Computed values

With r²SCAN+D3, we obtain for chalcopyrite AgFeSe2 in I-42d (remark: in its own antiferromagnetic order) a net spin moment of 0.0 Bohr magnetons per atom.

With HISS, we obtain for Hg3AsS4Br in P63mc (at the r2SCAN geometry) a computed energy band gap of 2.8 eV. Experimentally, it has an optical gap of 2.43 eV (taken as an indirect gap, at room temperature, from a Tauc plot of absorption, on a single crystal).

With r²SCAN0, we obtain for CeS in Fm-3m an a-axis length of 5.805 angstrom. Measurements on it find a = 5.763 Å (NaCl type).

With LDA, we obtain for LaOs4Sb12 in Im-3 an average volume per atom of 23 Å3/atom.

Calculations on grossular garnet Ca3Al2Si3O12 with HSEsol yield an a-axis length of 11.764 angstrom. In the lab, Ca3Al2Si3O12 (Ia-3d) shows a = 11.85 Å (grossularite).

With PBE, we obtain for seligmannite (PbCuAsS3) a static relative permittivity of 20. Experiment gives PbCuAsS3 (Pmn21) a static permittivity of 40 (seligmannite, 295 K, at 2 GHz).

Calculations on manganosite (manganese(II) oxide) with HSEsol yield a formation enthalpy of -2.0 eV atom⁻¹. When it is measured, the formation enthalpy is -384.9 kJ/mol, or -1.995 eV/atom (298 K).

Calculations on YNiGe3 in Cmmm with rev-vdW-DF2 yield a formation enthalpy of -0.6 eV atom⁻¹.